We ran DFT-PBEsol on Fe3CoPd4Ni4 (Pmm2) (+1.6% biaxial strain in the (001) plane) and found that its net moment is 1.20 μB per atom.
When Hf2ZrVSe8 (P-3m1) is calculated with revPBE, the net moment is 0.09 μB per atom.
When Mn3Co2Ni (P4/mmm) (+1.6% biaxial strain in the (001) plane, other dimensions held) is calculated with DFT-PBE, the net moment is 2.16 μB per atom.
When VSnS3Se (P3m1) is calculated with DFT-PBE, the net moment is 0.18 μB per atom.
We ran r²SCAN0 on Na2VO3 (Cmc2_1) (on the lattice of Na2SiO3) and found that its net moment is 0.17 μB per atom.
We ran MS2 on RuCoPtNi (Pmmm) and found that its net moment is 1.13 μB per atom.
When Co3Au3Sn2 (Amm2) is calculated with r²SCAN+rVV10, the net moment is 0.64 μB per atom.
We ran DFT-PBE on Co6Al2C (P4/mmm) and found that its net moment is 0.46 μB per atom.
When IrCo3 (P-6m2) (-1% biaxial strain in the (0001) plane) is calculated with DFT-PBEsol, the net moment is 1.24 μB per atom.
We ran DFT-PBE on chromium(II) orthosilicate (Fddd) (+3% uniaxial strain along [001], other dimensions held) and found that its net moment is 0.00 μB per atom.
We ran DFT (LDA) on Cu2MnSn (Cmcm) (-1.5% biaxial strain in the (100) plane) and found that its net moment is 0.91 μB per atom. Measurements on unstrained Cu2MnSn (Fm-3m) find a saturation moment per atom of 1.028 μB (saturation magnetisation).
We ran DFT-PBEsol on Fe3CoPt4Ni4 (Pmm2) (-1% uniaxial strain along [100]) and found that its net moment is 1.26 μB per atom.
We ran AM05 on Sc5NiN6 (P-3m1) and found that its net moment is 0.08 μB per atom.
We ran DFT-PBEsol on AgCuMn2Sb2 (P-4m2) (-0.75% biaxial strain in the (001) plane) and found that its net moment is 0.00 μB per atom.
When YMoSe3 (P3m1) (+3.6% biaxial strain in the (0001) plane) is calculated with DFT (LDA), the net moment is 0.21 μB per atom.
We ran DFT-PBE on BiMnO2S (P4mm) and found that its net moment is 0.80 μB per atom.
We ran DFT-PBE on Co8Si3Ge (Pm) (+1.5% biaxial strain in the (001) plane, other dimensions held) and found that its net moment is 0.32 μB per atom.
We ran PBE+U on Li12Mg16Eu (I-43m) and found that its net moment is 0.26 μB per atom.
We ran DFT-PBE on MnRuPtGa (F-43m) and found that its net moment is 1.01 μB per atom.
When VSSe (P-6m2) (-1% biaxial strain in the (0001) plane) is calculated with DFT (LDA), the net moment is 0.13 μB per atom.
We ran DFT-PBE on CuMnAs (Pmm2) (-0.5% biaxial strain in the (001) plane) and found that its net moment is 0.92 μB per atom.
When a sheet of Sn2CrMoTe6 is calculated with DFT-PBE, the net moment is 0.60 μB per atom.
We ran DFT (LDA) on CrNbS4 (Cmmm) (-0.75% biaxial strain in the (001) plane) and found that its net moment is 0.38 μB per atom.
We ran PW91 on MgCuAl4O8 (F-43m) and found that its net moment is 0.07 μB per atom.